First-principles data

| Compound | Symmetry | Case | Functional | Remark | Result | experiment |
|---|---|---|---|---|---|---|
| CaV2O6 | C2/m | neutral Ca interstitial, 27-atom cell, from the pure elements | PBE | - | ΔE$_f$ -3.26 eV | - |
| barium metatitanate | C222$_1$, No. 20 | neutral titanium interstitial (Ti$_{i}$), 30-atom supercell, elemental reference states | PBEsol | doubtful | ΔE$_f$ 3.14 eV | - |
| SnGeSSe$_3$ | P3m1, No. 156 | neutral sulfur interstitial (S$_{i}$), 24-atom supercell, elemental reference states | PET-MAD-S 1.6+D3(BJ) (machine-learned potential) | doubtful: the cell, or its vacuum, may be too small for this result | ΔE$_f$ 0.50 eV | - |
| FeMoAs$_2$(100) | Pmn2$_1$, No. 31 | 10.0-Å-thick slab | r2SCAN | - | computed energy gap 0.00 eV | - |
| TiAl$_4$ | - | film with its surfaces parallel to the (001) planes, film thickness ~10 Å, {310}-oriented with respect to the parent cubic axes, Pt in place of the outermost Al | PBE | - | computed energy gap 0.00 eV | - |
| zincblende cadmium(II) telluride | F$\bar{4}$3m, No. 216 | - | PBEsol | - | volume 33.8 A^3/atom | volume = 34.01 Å³/atom (diffraction) |
| InGaS$_3$(010) | Cc, No. 9 | 10.0-Å-thick slab | AM05 | - | conduction band minimum below the vacuum level 4.82 eV | - |
| Ge$_2$ScGaTe$_5$ | P3m1, No. 156 | - | PBE | - | average DOS within approximately ±0.4 eV of the Fermi level 0.374 states/eV per atom | - |
| Re$_3$Ir(100) | I4/mmm, No. 139 | 3.9-Å-thick slab | r²SCAN+rVV10 | - | work function φ 4.83 eV | - |
| CoCu(11$\bar{2}$0) | P$\bar{6}$m2, No. 187 | 5.0-Å-thick slab | PBE | - | ⟨d$_{NN}$⟩ 2.384 angstrom; film thickness t from the outermost nuclear positions 3.684 angstrom; minimum distance between any two atoms 2.334 angstrom | - |
| ordered W$_{0.5}$Mo$_{0.5}$Te$_2$ | P$\bar{6}$m2, No. 187 | niobium on the molybdenum site (Nb$_{Mo}$), 1 of 4 replaced | PET-MAD-S 1.6+D3(BJ) (machine-learned potential) | - | substitution energy -0.88 eV | - |
| ordered Mo$_{0.75}$W$_{0.25}$Se$_3$ | P4, No. 75 | - | GFN1-xTB (tight binding) | doubtful: the cell and its end members may not have kept one structure | E$_{mix}$ (ref. WSe$_3$ and MoSe$_3$, both P4/ncc) -4.261 meV/atom | - |
| Mg$_2$Sb$_2$Se$_5$S | - | two-dimensional (2D) nanosheet | PBE+D3 | doubtful | ionisation energy 5.95 eV | - |
| ordered Sn$_{0.5}$Ge$_{0.5}$ | Imm2, No. 44 | arsenic on the germanium site (As$_{Ge}$) (site 2 of 5), with 10% arsenic | r2SCAN | - | average DOS within approximately ±0.4 eV of the Fermi level 0.188 states/eV per atom | - |
| Nb$_2$SC MAX phase | - | - | PBEsol | - | average DOS within approximately ±0.2 eV of the Fermi level 0.416 states/eV per atom | - |
| Y$_4$MgZnS$_8$ | F$\bar{4}$3m, No. 216 | - | PET-OMat-S+D3(BJ) (machine-learned potential) | - | bulk modulus K 68 GPa | - |
| Sr$_2$Ca$_2$Al$_6$O$_{13}$ | Fmm2, No. 42 | - | PBE | doubtful: it includes the strain energy of another functional's geometry | E$_{mix}$ (ref. Ca$_4$Al$_6$O$_{13}$ and Sr$_4$Al$_6$O$_{13}$, both I$\bar{4}$3m) 4.358 meV/atom | - |
| Sn$_4$S$_4$Te$_3$Se | P3m1, No. 156 | two-dimensional (2D) nanosheet, 1-layer-thick film | PBEsol+D3 | - | enthalpy of formation -0.20 eV atom⁻¹ | - |
| iron monoselenide | P4/nmm, No. 129 | - | PET-OMat-S (machine-learned potential) | doubtful: it includes the strain energy of another functional's geometry | enthalpy of formation -0.27 eV atom⁻¹ | formation enthalpy = -75.3 kJ/mol (298 K) |
| ordered W$_{0.5}$Mo$_{0.5}$S$_2$ | Cm, No. 8 | - | r²SCAN+D3(BJ) | - | volume 17.9 A^3/atom | - |
| RuNiAl$_2$ | P4/mmm, No. 123 | - | PBEsol | - | average DOS within approximately ±0.4 eV of the Fermi level 0.370 states/eV per atom | - |
| ordered Hf$_{0.25}$Zr$_{0.75}$O$_2$ | P$\bar{4}$m2, No. 115 | lanthanum on the zirconium site (La$_{Zr}$) (site 1 of 2), with 16.7% lanthanum | PBEsol | - | computed widest band gap in the vicinity of the Fermi level 3.908 eV; computed electronic gap between occupied and empty levels 0.000 eV | - |
| PbAs2Se2Te2 | R-3m | sheet, 2 layers | rVV10 | - | conduction band minimum below the vacuum level 4.69 eV | - |
| indium monoarsenide | Pa$\bar{3}$, No. 205 | - | r2SCAN | - | enthalpy of formation -0.27 eV atom⁻¹ | InAs (F-43m): formation enthalpy = -58.6 kJ/mol (298 K) |